compound  symmetry  case  theory  remark  cell volume per atom [Å^3/atom]  measured
SnGeO4  Cmmm  +1.2% biaxial strain in the (100) plane  mBEEF  -  10.9  -
Ga2TeS  P3m1  P3m1 order with 17% unlike pairs  HSE06+D3  -  26.4  -
CaIn2Pb  P4/mmm  -  PET-MAD-S 1.6 (machine-learned potential)  -  27.1  -
ScAs  P63/mmc  -  r²SCAN  -  21.2  ScAs (Fm-3m): volume 20.39 Å³/atom (diffraction)
Ca3GeO5  P-43m  -0.5% biaxial strain in the (001) plane  PBEsol  -  14.2  -
MoWCoNi2Si4  C2  at 8 GPa  BEEF-vdW  -  13.7  -
Y5Ti3N8  R-3m  -  HISS  -  12.2  -
Pd7Au2  P-31m  -  r²SCAN  -  15.7  -
C10H6O6  C2/c  at 3 GPa  BEEF-vdW  -  9.4  C10H6O6 (C2/c) at ambient pressure: volume 10.47 Å³/atom (296 K, diffraction)
MoS3  Pbcn  -  PBEsol  -  23.5  -
Y2Zn2In  P4/mbm  -  HSE06  -  23.1  -
LuNi5  P6/mmm  +3% uniaxial strain along [0001]  PET-OMat-S (machine-learned potential)  -  13.4  unstrained LuNi5 (P6/mmm): volume 13.39 Å³/atom (diffraction)
MgCdScN  P21/m  Pm order with 56% unlike pairs  r²SCAN  -  17.7  -
CeNiMg  P-62m  -  SevenNet-l3i5 (machine-learned potential)  -  20.6  -
Ba2SrMgTe4  P2/m  -  PET-OMat-S (machine-learned potential)  -  38.2  -
Ba4Mg3Li  P4/mmm  -  r²SCAN  -  42.6  -
cubic CsMnCl3  -  +3% biaxial strain in the (001) plane  PET-OMat-S (machine-learned potential)  -  28.4  unstrained CsMnCl3 (R3m): volume 28.11 Å³/atom (diffraction)
Pt2Ni3Ge4  P3m1  -  MACE-MPA-0 (machine-learned potential)  -  15.2  -
Ni4CuAl3  Pmmm  -  r²SCAN  -  11.5  -
CaGe2O5  P-1  at 6 GPa  r²SCAN  -  10.9  CaGe2O5 (P-1) at ambient pressure: volume 11.35 Å³/atom (diffraction)
Nb2NiBi  P21/m  +0.5% biaxial strain in the (010) plane  PBEsol  -  17.9  -
NiCo4Ge2  R-3m  -1.5% biaxial strain in the (0001) plane  PBEsol  -  11.5  -
Zn2LaAuTe4  P2/m  at 1 GPa  r²SCAN  doubtful: the cell's symmetry or starting geometry may have kept it from a lower structure  27.2  -
PtCoAl  C2/m  -  MACE-MPA-0 (machine-learned potential)  -  13.4  -
Mg2LuTaO6  R3  -  MACE-MPA-0 (machine-learned potential)  -  11.8  -
C14H4S12  P21  -  r2SCAN+D3(BJ)  -  15.8  volume 16.21 Å³/atom (210 K, diffraction)
In2Al4N5Sb  P3m1  -  MACE-MPA-0 (machine-learned potential)  -  15.2  -
Nb6CuAsP  P-6  +2.4% biaxial strain in the (0001) plane  HSE06  -  16.7  -
SrMoPO2  P4/mmm  -  MS-B86bl  -  15.9  -
rutile MgF2  P42/mnm  +3% biaxial strain in the (110) plane  CHGNet 0.3.0 (machine-learned potential)  -  11.9  unstrained MgF2 (P42/mnm): volume 10.73 Å³/atom (diffraction)
TaW4Cr4  I4/mmm  -  r²SCAN  -  14.2  -
Ti3TaCo4Al4  Pmm2  -  PBEsol  -  13.5  -